DFT (PBEsol) predicts that BaMg3Te4 [Pm-3m] has a calculated bandgap of 0.00 eV.
rev-vdW-DF2 gives ScAlPAs [Cc] a volume of 24.6 A^3/atom.
r²SCAN+SOC predicts that Cu5In [P-6m2] has a N(E) within ~0.2 eV of EF of 0.264 states/eV per atom.
rev-vdW-DF2 predicts that Mg2RhIn3 [R-3m] has a heat of formation of -0.10 eV atom⁻¹.
DFT (LDA) gives Tl2SBr2Cl4 [I4/mmm] a heat of formation of -0.74 eV atom⁻¹.
AM05 gives wurtzite aluminium arsenide [P6_3mc] a calculated minimum direct band gap of 1.683 eV. In experiments on AlAs (F-43m), the smallest direct gap is 3.0 eV (298 K).
WC predicts that RbMg4Sb3 [P4/mmm] (remark: without LO-TO splitting) has a highest phonon wavenumber at q = 0 (without LO–TO splitting) of 275 cm^-1.
DFT (r2SCAN) gives Ca3GaO [Pm-3m] (+1.6% biaxial strain in the (001) plane) (remark: doubtful: the k-mesh, or the interpolation on it, may be too coarse) an energy relative to the unstrained structure of 3.185 meV/atom and a mean biaxial stress (tension positive) of 1.371 GPa.
HISS gives Nb2CuSi2 [Immm] a calculated bandgap of 0.00 eV.
DFT (PBEsol) predicts that YbPdAg4 [F-43m] (on the lattice of YbPdCu4) (remark: without LO-TO splitting) has a highest phonon wavenumber at q = 0 (without LO–TO splitting) of 470 cm^-1.
PBEsol+SOC predicts that HgRh2NiC [P4/mmm] has a N(E) within ~0.2 eV of EF of 0.322 states/eV per atom.
hybrid DFT (HSE06) gives TiMoGe4 [C2/m] a N(E) within ~0.2 eV of EF of 0.272 states/eV per atom.
DFT (PBEsol) gives BaLa2Ag3 [P4/mmm] a heat of formation of -0.21 eV atom⁻¹.
SevenNet-l3i5 (machine-learned potential) gives Ca2Mg3Pd [R-3m] a heat of formation of -0.29 eV atom⁻¹.
optB88-vdW predicts that Nb3AlC [Pm-3m] has a N(E) within ~0.2 eV of EF of 1.367 states/eV per atom.
DFT (r2SCAN) gives Lu2Sc3In2N7 [R3m] a hole effective mass (harmonic mean over directions) of 0.437 m₀.
r²SCAN+D3(BJ) predicts that Li2Mg2TlGaO6 [C2] (+1.5% biaxial strain in the (001) plane) has a volume of 10.0 A^3/atom.
r²SCAN+rVV10 gives Ga2GeSb2Te7 [P-3m1] a theoretical density of 6.377 g/cm^3, a mean nearest-neighbor separation of 2.892 Å, an a of 4.142 Å, a cell parameter along the c axis of 23.63 Å and a mean bond length between the Ga site and its 6 nearest neighbours of 2.902 Å.
DFT (PBEsol) gives Mg2IrAl3 [P6_3/mmc] an electrical resistivity at 300 K of 26.1 micro-ohm cm.
hybrid DFT (HSE06) predicts that rubidium tellurate [I4/mmm] has a calculated bandgap of 2.87 eV.
LAK predicts that Cd2Ga2O5 [R3m] (on the lattice of Cd2In2O5) has a calculated minimum direct band gap of 0.425 eV.
DFT (PBEsol) gives In4AlAsBi4 [R3m] a volume of 34.7 A^3/atom.
DFT (LDA) predicts that CaMg2Zn3 [P4/mmm] has a calculated bandgap of 0.00 eV.
BEEF-vdW gives Y2GeS [I-42d] a calculated minimum direct band gap of 0.560 eV.
hybrid DFT (HSE06) gives NiPdZn2As2 [P-4m2] (remark: without LO-TO splitting) a highest phonon wavenumber at q = 0 (without LO–TO splitting) of 233 cm^-1.
TM predicts that α-magnesium dihydride (at 1.5 GPa) has a volume of 9.5 A^3/atom. As measured, MgH2 (P42/mnm) at ambient pressure has a volume of 10.27 Å³/atom (diffraction).
DFT (PBEsol) predicts that RhGaS [Pmn2_1] (remark: without LO-TO splitting) has a highest phonon wavenumber at q = 0 (without LO–TO splitting) of 409 cm^-1.
DFT (PBEsol) predicts that FrPbF3 [R3c] has a heat of formation of -2.46 eV atom⁻¹.
BLYP gives ScHfZr2 [Cmmm] a N(E) within ~0.2 eV of EF of 1.413 states/eV per atom and an average electron speed at the Fermi level of 3.817 10⁵ m/s.
WC gives Mo3Nb [Cmcm] (on the lattice of Ta3Nb) a N(E) within ~0.2 eV of EF of 0.528 states/eV per atom.
DFT (r2SCAN) gives Ti2NbAlC2 [P63mc] an electrical resistivity at 300 K of 36.0 micro-ohm cm.
DFT (r2SCAN) gives germanium disulphide [Fdd2] an εs of 6.2.